First-principles data

compound, method, lattice constant a [Å], measured
ZrNiSn half-Heusler, GGA-PBE, 6.150, a = 6.109 Å (neutron powder diffraction)